- Li2Gd3Au7Sn2 (Pnnm): PBE+U lattice constant a 9.315 Å, lattice constant b 14.03 Å, lattice constant c 4.554 Å
- ZrFe6Ge6 (P6/mmm), spins alternating (0001) planes: GGA-PBE lattice constant a 5.070 Å, lattice constant c 8.096 Å, density 7.944 g/cm³, mean distance to the nearest neighbour 2.530 Å; vs experimental value: ZrFe6Ge6 (P6/mmm): a = 5.065, c = 8.057 Å (powder X-ray diffraction)
- CaPd2As2 (I4/mmm), +2% biaxial strain in the (001) plane: GGA-PBEsol lattice constant a 4.366 Å, lattice constant c 9.920 Å, density 7.073 g/cm³, mean distance to the nearest neighbour 2.653 Å, shortest distance from Ca to its first shell of neighbours 3.304 Å, longest distance from Ca to its first shell of neighbours 3.325 Å; vs experimental value: unstrained CaPd2As2 (I4/mmm): a = 4.299, c = 10.102 Å
- BaPbZr2O6 (Pmm2), -2.4% uniaxial strain along [100]: GGA-PBE lattice constant a 4.112 Å, lattice constant b 8.450 Å, lattice constant c 4.306 Å, density 6.914 g/cm³, mean distance to the nearest neighbour 2.183 Å, shortest distance from O to its first shell of neighbours 2.009 Å
- YScV2Si4S4 (I4mm): r²SCAN lattice constant a 4.929 Å, lattice constant c 15.89 Å, density 4.098 g/cm³, mean distance to the nearest neighbour 2.553 Å, shortest distance from Si to its first shell of neighbours 2.451 Å, longest distance from Si to its first shell of neighbours 2.625 Å
- TaMoS4 (P-6m2), -1.2% biaxial strain in the (0001) plane: PBE+D3(BJ) lattice constant a 3.189 Å, lattice constant c 12.03 Å, density 6.350 g/cm³, mean distance to the nearest neighbour 2.425 Å, shortest distance from Ta to its first shell of neighbours 2.444 Å, longest distance from Ta to its first shell of neighbours 2.444 Å
- SbGaS2Te (Imm2): r²SCAN lattice constant a 7.264 Å, lattice constant b 8.891 Å, lattice constant c 9.607 Å, density 4.102 g/cm³, mean distance to the nearest neighbour 2.441 Å
- ordered Mg0.5Zn0.5O (Pmn2_1): GGA-PBE lattice constant a 3.301 Å, lattice constant b 5.672 Å, lattice constant c 5.241 Å, density 4.119 g/cm³, mean distance to the nearest neighbour 1.990 Å, shortest distance from Zn to its first shell of neighbours 1.998 Å
- cubic perovskite barium zirconium oxide, +2% uniaxial strain along [111]: GGA-PBEsol lattice constant a 4.196 Å, density 6.219 g/cm³, mean distance to the nearest neighbour 2.267 Å, shortest distance from Ba to its first shell of neighbours 2.942 Å, longest distance from Ba to its first shell of neighbours 2.992 Å, mean transverse strain -0.538 %; vs experimental value: unstrained BaZrO3 (cubic perovskite, Pm-3m): a = 4.199 Å; unstrained BaZrO3 (cubic, Pm-3m): density 6.26 g/cm³ (theoretical density)
- Sr2CaFeO4 (Pmmm): GGA-PBEsol lattice constant a 3.414 Å, lattice constant b 4.252 Å, lattice constant c 8.170 Å, density 4.692 g/cm³, mean distance to the nearest neighbour 2.115 Å
- GaAlNP (Pmm2), -1.5% uniaxial strain along [100]: GGA-PBEsol lattice constant a 3.436 Å, lattice constant b 3.530 Å, lattice constant c 4.940 Å, density 3.926 g/cm³, mean distance to the nearest neighbour 2.056 Å, shortest distance from Al to its first shell of neighbours 1.948 Å
- ordered Ga0.75Al0.25N (Cm): DFT-LDA lattice constant a 11.56 Å, lattice constant b 3.140 Å, lattice constant c 5.435 Å, density 5.569 g/cm³, mean distance to the nearest neighbour 1.906 Å, β of the conventional cell 118.0 °
- TlBiS2 (R-3m): r²SCAN lattice constant a 4.121 Å, lattice constant c 22.27 Å, density 7.261 g/cm³, mean distance to the nearest neighbour 2.937 Å, shortest distance from S to its first shell of neighbours 2.848 Å, longest distance from S to its first shell of neighbours 3.205 Å; vs experimental value: a = 4.104, c = 21.93 Å (X-ray diffraction)
- TiMoSSe3 (P3m1), -1% biaxial strain in the (0001) plane: PBE+D3(BJ) lattice constant a 3.286 Å, lattice constant c 24.86 Å, density 5.898 g/cm³, mean distance to the nearest neighbour 2.489 Å, shortest distance from Se to its first shell of neighbours 2.520 Å, longest distance from Se to its first shell of neighbours 2.551 Å
- Li3Ni3TeO8 (R-3m): GGA-PBEsol lattice constant a 5.913 Å, lattice constant c 14.55 Å, density 5.118 g/cm³, mean distance to the nearest neighbour 1.986 Å, shortest distance from Ni to its first shell of neighbours 1.963 Å, longest distance from Ni to its first shell of neighbours 2.078 Å
- VZrTiN3 (P3m1): GGA-PBEsol lattice constant a 3.040 Å, lattice constant c 7.375 Å, density 6.526 g/cm³, mean distance to the nearest neighbour 2.118 Å, shortest distance from V to its first shell of neighbours 2.079 Å, longest distance from V to its first shell of neighbours 2.095 Å